Simulation summary

Cs4RuO4 (I4/m), S substituting for O, 1 in 16 by r²SCAN+D3(BJ)-ATM (remark: not the ground state) => total spin magnetic moment of the cell 8 μ_B, highest spin magnetic moment among all atomic sites 1.159 μ_B
monoclinic MoTi5C6(0 1 0) slab (C2/m, monoclinic), t_film = 4.6 Å by r²SCAN => surface energy σ 3.8 J m-2
tetragonal In2CuAgS4(1 0 0) slab (I-42m, tetragonal), t_film = 11.3 Å by PBEsol => calculated lowest direct bandgap 0.490 eV
monoclinic HfAg3F7 (Cm, monoclinic) by PBEsol => static dielectric constant ε_0 13
HfH2Se2 (P-1), neutral Se vacancy, 35-atom cell by r²SCAN (remark: doubtful) => calculated widest gap in the density of states around E_F 1.654 eV
trigonal VSrNaF6 (P312, trigonal) by r²SCAN => unit cell dimension a 5.514 Å, cell length c 5.073 Å
hexagonal GaPt2Mg (P63/mmc, hexagonal), neutral Pt self-interstitial, 32-atom host supercell, chemical potentials taken from the elemental phases by OFR2 (remark: doubtful: it includes the strain energy of another functional's geometry) => formation enthalpy -0.9 eV
tetragonal AlGa3Pd4Sr2 (P-4m2, tetragonal), neutral Sr vacancy, 40-atom host supercell, chemical potentials taken from the elemental phases by PBEsol (remark: doubtful) => formation enthalpy 3.2 eV
IrPtGe4, (110) film, about 8 Å thick, with Pd for the outermost Ir by optB88-vdW => electron work function 4.8 eV
LiNbO3-type TiMgO3, Sn-on-Mg substitution, sublattice concentration 1/8 by HSE06 => calculated widest gap in the density of states around E_F 3.107 eV, calculated highest occupied to lowest unoccupied eigenvalue gap 1.893 eV [expt.: undoped TiMgO3 (R-3): band gap 3.7 eV (298 K)]
rhombohedral Hg3ZnSr4O8 (R-3m, rhombohedral) by HSE06 => volume 20 Å³/atom
InGa2Al3Sb6 (Pm), neutral Ga-on-Al antisite (site 3 of 3), 48-atom cell by HISS => calculated widest gap in the density of states around E_F 1.588 eV, calculated highest occupied to lowest unoccupied eigenvalue gap 1.588 eV
hexagonal RhRu3 (P63/mmc, hexagonal), Cu-on-Ru substitution, sublattice concentration 1/18 by vdW-DF2 (remark: doubtful: it includes the strain energy of another functional's geometry) => substitution energy 0.4 eV
infinite-layer CuSrO2, Cr-on-Cu substitution, sublattice concentration 1/8 by HSE06 => mean density of states in a window of roughly ±0.4 eV centred on E_F 0.002 states/eV per atom, total spin magnetic moment of the cell 5 μ_B
monoclinic Zn2Cd2Se3Te (Cm, monoclinic), Br-on-Se substitution (site 1 of 6), sublattice concentration 1/12 by HSE06 (remark: doubtful: it includes the strain energy of another functional's geometry) => substitution energy 1.3 eV
orthorhombic NiVGe(0 0 1) slab (Pnma, orthorhombic), t_film = 3.5 Å by PET-OMat-S (machine-learned potential) => surface energy σ 1.8 J m-2
triclinic PdB11Si4 (P1, triclinic), intermediate defect pair by PBEsol (remark: doubtful: the reference from which the result counts may be unsound) => pair interaction energy E_int (negative values indicate attraction) -2.454 eV
rhombohedral AlGa2CrO6 (R3, rhombohedral), Pt-on-Cr substitution, sublattice concentration 1/4 by HSE06 (remark: doubtful: it includes the strain energy of another functional's geometry) => substitution energy 6.7 eV
tetragonal Al2CuNiIr2Zr2 (P-4m2, tetragonal), neutral Ir on the Al site, 32-site supercell by r²SCAN => mean density of states in a window of roughly ±0.4 eV centred on E_F 0.549 states/eV per atom
6R-TaS2 (R3m, rhombohedral) by HSE12s => mean density of states in a window of roughly ±0.4 eV centred on E_F 0.442 states/eV per atom
monoclinic Ir2PdSi2 (C2/m, monoclinic) by HSE06 => mean density of states in a window of roughly ±0.4 eV centred on E_F 0.357 states/eV per atom
tetragonal NiFe7 (I4/mmm, tetragonal), neutral Ni vacancy, 32-site supercell by PBEsol => mean density of states in a window of roughly ±0.4 eV centred on E_F 1.105 states/eV per atom, spin polarisation near the Fermi level 0.74 %, total spin magnetic moment of the cell 66.47 μ_B, highest spin magnetic moment among all atomic sites 2.464 μ_B
rhombohedral CoAuO2(11-20) slab (R-3m, rhombohedral), t_film = 12.9 Å by HSE06 => ionization energy 4.8 eV
rhombohedral RbBrF6(11-20) slab (R-3m, rhombohedral), t_film = 11.7 Å by HSE06 => surface energy σ 0.1 J m-2
tetragonal Al2ZnSe4 (I41/amd, tetragonal), Te-on-Se substitution, sublattice concentration 1/32 by r²SCAN0 => calculated widest gap in the density of states around E_F 3.193 eV, calculated highest occupied to lowest unoccupied eigenvalue gap 3.193 eV [expt.: undoped Al2ZnSe4 (I-4): band gap 3.52 eV (13 K, optical energy gap)]
hexagonal GaIrFe (P-62m, hexagonal), neutral Ir on the Ga site, 27-atom host supercell, chemical potentials taken from the elemental phases by r²SCAN => formation enthalpy 1.0 eV
hexagonal Co3VZr2(10-10) slab (P63/mmc, hexagonal), t_film = 13.0 Å by r²SCAN => mean density of states in a window of roughly ±0.2 eV centred on E_F 1.071 states/eV per atom
monoclinic AgCuNa10As4 (P2/m, monoclinic) by WC => hole effective mass (harmonic mean over directions) 0.489 mₑ
HfNiGe2 (P4/nmm), (100) surface, 5.7 Å film by SOGGA (remark: doubtful: it includes the strain energy of another functional's geometry) => surface energy σ 2.0 J m-2
tetragonal ZrMgSb(0 0 1) slab (I4/mmm, tetragonal), t_film = 14.7 Å by r²SCAN => avg. NN distance r_NN 3.007 Å, film thickness (nucleus to nucleus) 11.97 Å, shortest interatomic distance 2.884 Å
monoclinic MoTi4 (P21/m, monoclinic) by r²SCAN+SOC => mean density of states in a window of roughly ±0.2 eV centred on E_F 1.175 states/eV per atom
tetragonal ZnRu2Y3(1 1 0) slab (P4/mmm, tetragonal), t_film = 4.8 Å by PBEsol => surface energy σ 1.3 J m-2